Calculated properties

## KAlTe2 (P42/m), +3% biaxial strain in the (001) plane, other dimensions held
HSE06 results
electron band mass: 0.75 m0

## Ta3As2 (P4/m)
PBEsol results
formation enthalpy: -0.45 eV per atom

## Zr3TiC2Sn2 (P3m1), +1.2% uniaxial strain along [11-20]
r2SCAN results
a: 3.331 angstrom
lattice constant c: 14.38 angstrom
theoretical density: 6.958 g cm⁻³
average nearest-neighbor distance: 2.451 angstrom
shortest Ti nearest-neighbour distance: 2.180 angstrom
first-shell Ti bond distance (max.): 2.204 angstrom

## Eu₂Co₃Ge₅ (europium cobalt germanide) (#72)
PBE+U results
cell volume per atom: 17.4 Å^3/atom

## Ta-W compound Ta₅W₃ (#123), -0.8% uniaxial strain along [001]
PBEsol results
cell volume per atom: 16.8 Å^3/atom

## Mn₆Te₅S (#146), -0.8% uniaxial strain along [11-20]
PBEsol results
net magnetic moment μ: 0.00 μ_B/atom

## C₁₀H₂₀MgO₁₂ (#2), at 1 GPa
LDA results
calculated band gap: 2.97 eV

## Co5Al (P-62m)
PET-OMat-S (machine-learned potential) results
B0: 173 GPa

## LiBiO₂ (lithium bismuth oxide) (#11)
r2SCAN+D3(BJ) results
cell volume per atom: 14.2 Å^3/atom
observed: LiBiO2 (Ibam): volume = 14.51 Å³/atom (diffraction)

## MnBAsO (#26), at 3 GPa
HSE06 results
largest on-site spin moment: 4.046 μB

## La₃In₃ZrTe₈ (lanthanum indium zirconium telluride) (#166), on the lattice of Y3In3ZrTe8
r2SCAN results
average DOS within approximately ±0.4 eV of the Fermi level: 0.122 states/eV per atom
Hill shear modulus: 21.53 GPa
Hill Young's modulus EH: 52.22 GPa
elastic tensor component C11: 58.88 GPa
elastic tensor component C12: 14.21 GPa
elastic tensor component C13: 18.28 GPa

## Ca-Pd-In-Sn compound CaPd₄In₂Sn (#166)
r2SCAN results
remark: without LO-TO splitting
highest-frequency Γ mode without LO–TO splitting: 218 cm⁻¹